Computed values

- CPtV2 (space group #160): PET-OMat-S (machine-learned potential) lowest optical phonon at the zone centre (negative if imaginary) 105.5 cm⁻¹
- ordered Rb0.25K0.5Na0.25Cl (space group #10): HSE12s volume 31 Å³ per atom
- HgCd3STe3 (space group Amm2): GGA-PBEsol volume 32 Å³ per atom
- Zn2GeTe4 (space group I-4): GGA-PBEsol formation energy -0.2 eV per atom
- ordered In0.5Ga0.5As0.25Sb0.75 (space group #25), biaxially strained by +1% in the (100) plane: r²SCAN (remark: without LO-TO splitting) highest zone-center phonon 223 cm⁻¹
- CsMg4PAs2 (space group P4/mmm): GGA-PBEsol electron effective mass 0.33 electron masses
- ordered MgSe0.5Te0.5 (space group #122), biaxially strained by -1.2% in the (001) plane: GGA-PBEsol energy relative to the unstrained cell 1.000 meV/atom, mean in-plane stress, positive in tension -0.459 GPa
- CdHfMg5O8 (space group #71): r²SCAN static dielectric constant 14
- SbSc (space group #194): GGA-PBEsol resistivity times mean free path, ρλ (along c) 54.14 10⁻¹⁶ Ω m²
- C3GeSi4 (space group #215): WC density of states within about 0.2 eV of the Fermi level 0.146 states/eV per atom
- Sn3SeS5 (space group R3): rVV10 volume 24 Å³ per atom
- Li2O (space group #136), ε = +1.5% along [100], all other strain components zero: PET-MAD-S 1.6 (machine-learned potential) energy relative to the unstrained cell 0.576 meV/atom, uniaxial stress, positive in tension 1.349 GPa
- F2Se2Sr2Zn (space group #115), constrained to the Sr2ZnTe2F2 lattice: evGW@r²SCAN calculated smallest direct gap 3.456 eV
- MgRu2Ta (space group #225): HSE density of states within about 0.2 eV of the Fermi level 0.530 states/eV per atom, mean Fermi velocity 5.463 10⁵ m/s
- PdPtS2 (space group #98): PET-OMAD-S (machine-learned potential) volume 18 Å³ per atom
- AuLaS2 (space group #166): GGA-PBEsol electron effective mass 0.72 electron masses
- Hf2N (space group #166): GGA-PBEsol lattice constant a 3.194 Å, lattice constant c 15.39 Å, density 13.59 g/cm³, mean distance to the nearest neighbour 2.216 Å
- InOSr3 (space group #221): LDA+U lowest optical phonon at the zone centre (negative if imaginary) 82.06 cm⁻¹
- β-O7Si2Y2, biaxially strained by +0.75% in the (100) plane: r²SCAN volume 13 Å³ per atom; vs experiment: unstrained O7Si2Y2 (C2/m): volume 12.91 Å³/atom (100 K, diffraction)
- CdCl6CsSc (space group #149): HSE bulk modulus 15 GPa
- Li6OTe2 (space group #164): SevenNet-l3i5 (machine-learned potential) shear modulus (Hill average) 14.79 GPa, Young's modulus (Hill average) 38.70 GPa, elastic constant C11 62.86 GPa, elastic constant C12 25.18 GPa, elastic constant C13 22.36 GPa, elastic constant C33 42.83 GPa
- LiTlZrF6 (space group P312), on the lattice of LiTlTiF6: HSE lowest optical phonon at the zone centre (negative if imaginary) 51.88 cm⁻¹
- ordered PbSnS1.5Se0.5 (space group #6): GGA-PBEsol lattice constant a 7.190 Å, lattice constant b 4.150 Å, lattice constant c 7.203 Å, density 6.779 g/cm³, mean distance to the nearest neighbour 2.868 Å, β of the conventional cell 109.5 °
- AgAsSr2 (space group #166): HSE formation energy -0.8 eV per atom